Calculated properties

HSE06@PBE gives orthorhombic barium indate (-2% axial strain in the [100] direction) a computed band gap of 2.4 eV. When Ba2In2O5 (Ima2) is measured, the optical gap is 2.94 eV (at an unstated temperature, by diffuse reflectance spectroscopy, on a polycrystal). SCAN gives SiC in P-6m2 (remark: doubtful: it includes the strain energy of another functional's geometry) a relative energy vs. the P3m1 polymorph of 1440 meV per atom. r²SCAN gives LiAc4HgGe2 in R-3m (+3% axial strain along [0001] at fixed cross-section) an average nearest-neighbor distance of 3.379 Å, a minimum first-shell distance around Ac of 3.337 Å and a longest Ac–neighbour distance in the first coordination sphere of 3.991 Å. GGA-PBEsol gives BaSnZr2O6 in P4/mmm an a of 4.162 Å, a unit-cell edge length c of 8.318 Å, a mass per unit volume of 6.159 g/cm3 and an average nearest-neighbor distance of 2.246 Å.